1. ScIn2AlN4 in P3m1, neutral Sc-on-In antisite (site 1 of 2), 32-atom cell: r2SCANh computed max. energy gap near EF 2.200 eV, computed energy gap between occupied and unoccupied states 2.200 eV
2. melilite Sr2CoGe2O7, neutral antisite cobalt on the strontium sublattice (Co_Sr), supercell of 48 atoms: HSE computed max. energy gap near EF 2.971 eV, computed energy gap between occupied and unoccupied states 2.971 eV, net spin magnetic moment per cell 15 μB, largest on-site spin moment 2.642 μB
3. ordered PbSe0.5Te0.5 in #12, antimony on the lead site (Sb_Pb) (site 2 of 2), 1 out of 18: MS0 (remark: doubtful: the cells may differ in a second way, such as a distortion that only some of them made, so their differences needn't come from the stated change) computed max. energy gap near EF 0.707 eV [experiment: undoped PbSe0.5Te0.5 (alloy, Fm-3m): band gap = 0.3 eV (300 K, optical gap)]
4. ordered Cd0.6Zn0.4S0.4Te0.6 in #44, neutral cadmium-site vacancy (V_Cd) (site 1 of 3), supercell of 30 atoms: GW (G₀W₀@r2SCAN) computed max. energy gap near EF 1.440 eV, computed energy gap between occupied and unoccupied states 1.440 eV
5. Cs2CdNiF6 in #225, gallium on the cadmium site (Ga_Cd), 1 out of 4: GGA-PBEsol (remark: not the ground state) computed max. energy gap near EF 0.559 eV, computed energy gap between occupied and unoccupied states 0.000 eV
6. tetragonal Ba2CoSi2O7, strontium on the barium site (Sr_Ba), 12.5% Sr doping: DSH computed max. energy gap near EF 6.916 eV, computed energy gap between occupied and unoccupied states 6.916 eV, net spin magnetic moment per cell 12 μB, largest on-site spin moment 2.745 μB
7. KIrS2 in R3m: HSE computed max. energy gap near EF 2.312 eV, computed energy gap between occupied and unoccupied states 2.312 eV
8. ordered Ba0.5Sr0.5WO4 in #119, neutral oxygen-site vacancy (V_O) (site 2 of 2), supercell of 36 atoms: GGA-PBEsol (remark: doubtful) computed max. energy gap near EF 2.431 eV
9. LaBi2AlO6 in #146, neutral antisite lanthanum on the bismuth sublattice (La_Bi) (site 1 of 2), supercell of 30 atoms: HSE computed max. energy gap near EF 3.735 eV, computed energy gap between occupied and unoccupied states 3.735 eV
10. SnC2O4 in #15, silicon on the carbon site (Si_C), 1 out of 12: RS-DDH computed max. energy gap near EF 4.197 eV, computed energy gap between occupied and unoccupied states 4.197 eV
11. Hf3Pt2Se10 in C2/m: r2SCAN+rVV10 computed max. energy gap near EF 0.607 eV, computed energy gap between occupied and unoccupied states 0.607 eV
12. β-TaNO in P21/c, La substituting for Ta, 1 in 8: DSH computed max. energy gap near EF 3.158 eV, computed energy gap between occupied and unoccupied states 3.158 eV [experiment: undoped TaNO (P21/c): band gap = 2.5 eV]
13. GaPOS3 in #1, neutral oxygen-site vacancy (V_O), supercell of 36 atoms: HSE computed max. energy gap near EF 3.346 eV, computed energy gap between occupied and unoccupied states 3.346 eV
14. Ge2PtS2Te2, neutral platinum-site vacancy (V_Pt) in a sheet, supercell of 35 atoms: HSE computed max. energy gap near EF 0.918 eV, computed energy gap between occupied and unoccupied states 0.918 eV
15. Na2Li2CaBi2 in #166, phosphorus on the bismuth site (P_Bi), 1 out of 8: HSE computed max. energy gap near EF 0.881 eV, computed energy gap between occupied and unoccupied states 0.881 eV
16. ordered Mg0.5Cd0.25Zn0.25O in #115, neutral antisite zinc on the cadmium sublattice (Zn_Cd), supercell of 32 atoms: M06-SX computed max. energy gap near EF 3.289 eV, computed energy gap between occupied and unoccupied states 3.289 eV